DFT results

1. orthorhombic LiH2PO4 (lithium phosphate monobasic) in Pna21: r²SCAN static dielectric constant κ 4.7
2. monoclinic gallium sesquisulfide in Cc: HSE theoretical lowest direct bandgap 2.95 eV; vs expt.: band gap 3.05 eV (monoclinic, single crystal, 300 K, thermoreflectance)
3. hexagonal TlFe3Te3 in P63/m: r2SCAN+rVV10 atomic volume 22.6 Å3/atom; vs expt.: volume 22.84 Å³/atom (diffraction)
4. tetragonal Zr3SiO8 in I-42m: r²SCAN static dielectric constant κ 21.1
5. orthorhombic BaGa2Se4 in Cccm: r²SCAN net magnetization 0.00 μB per atom
6. half-Heusler ScNiBi: r2SCAN+rVV10 m*_DOS,e 2.57 mₑ, smallest principal value of the conduction-band effective mass tensor 0.73 mₑ, largest principal value of the conduction-band effective mass tensor 0.73 mₑ, energy of the next band above the CBM at the same k-point, relative to the CBM 1.55 eV, density of states effective mass of holes m_dh 1.20 mₑ, effective hole mass m_h* along the direction of smallest mass 0.38 mₑ
7. cubic Ta2ReOs in Fm-3m: r²SCAN bulk resistivity at room temperature 42.4 μΩ·cm
8. cubic Li3CuCl4 in Pm-3m: r²SCAN net magnetization 0.00 μB per atom
9. HfTaNiP in P21/m: r²SCAN average screening-induced shift of the nickel 2p3/2 level -0.13 eV
10. monoclinic Cs2Ti6O13 in C2/m: HSE theoretical lowest direct bandgap 4.46 eV, calculated density 4.50 g/cm³, energy above the convex hull of competing phases 11 meV atom⁻¹
11. Na2PbCl6 in P-31m: HSE theoretical E_gap 2.33 eV
12. tetragonal Pd2TeI2 in I41/amd: HSE theoretical E_gap 1.11 eV
13. orthorhombic LuBiS2I2 in Pmmn: HSE theoretical E_gap 2.24 eV
14. monoclinic LiBiO2 in P21/m: r2SCAN+D4 formation enthalpy -1.60 eV per atom
15. cubic La3Ga in Pm-3m: r²SCAN (remark: the magnetic order is undecided) net magnetization 0.11 μB per atom
16. orthorhombic MgS (magnesium sulphide) in Cmmm: r2SCAN+rVV10 atomic volume 18.6 Å3/atom; vs expt.: MgS (Fm-3m): volume 17.61 Å³/atom (diffraction)